Simulation summary

ThRh3 [No. 221] by SCAN => energy of formation -0.73 eV/atom; vs measured: formation enthalpy = -241 kJ/mol, or -0.625 eV/atom (high-temperature direct synthesis calorimetry)
rock-salt BaTe [No. 225] by B3LYP => energy of formation -2.15 eV/atom; vs measured: formation enthalpy = -64.4 kcal/mol (298 K)
Ba2V4Te3O18 [No. 15] by LDA => energy of formation -2.37 eV/atom
ilmenite FeTiO3 [R-3] by r2SCAN+U => energy of formation -2.59 eV/atom; vs measured: formation enthalpy = -2.56 eV/atom (trigonal, 298 K)
antifluorite Na2S [No. 225] by vdW-DF3-opt2 => energy of formation -1.14 eV/atom; vs measured: formation enthalpy = -364.8 kJ/mol (298 K)
KYbSiS4 [No. 4] by PBEsol => energy of formation -1.29 eV/atom
Tl6SI4 [No. 128] by revTPSS => energy of formation -0.55 eV/atom; vs measured: formation enthalpy = -595.1 kJ/mol (298 K, EMF)
CeSn3 [No. 221] by PBEsol => energy of formation -0.58 eV/atom; vs measured: formation enthalpy = -234.4 kJ/mol (powder, direct calorimetry)
alpha-Bi2Mo3O12 by PBE (remark: it relaxed far from the starting structure) => energy of formation -1.79 eV/atom
Li2In2GeS6 [No. 9] by SCAN => energy of formation -0.92 eV/atom
cotunnite-type CaH2 [No. 62] by r2SCANh => energy of formation -0.68 eV/atom; vs measured: formation enthalpy = -188.7 kJ/mol (orthorhombic, 298 K)
CdI2-type SnSe2 by PBEsol => energy of formation -0.34 eV/atom; vs measured: formation enthalpy = -124.7 kJ/mol (298 K)
fayalite (Fe2SiO4) by LDA => energy of formation -1.82 eV/atom; vs measured: formation enthalpy = -1438 kJ/mol (fayalite, 298.15 K)
BaB6 [No. 221] by vdW-DF2 => energy of formation -0.47 eV/atom; vs measured: formation enthalpy = -79.6 kcal/mol (298 K)
MnSn2 [No. 140] by vdW-DF2 => energy of formation 0.23 eV/atom; vs measured: formation enthalpy = -27.4 kJ/mol (tetragonal, 298 K)
tetrahedrite Cu12Sb4S13 by vdW-DF3-opt2 => energy of formation -0.27 eV/atom; vs measured: formation enthalpy = -929.8 kJ/mol, or -0.3323 eV/atom (powder, 298 K, EMF with a Cu+ solid electrolyte)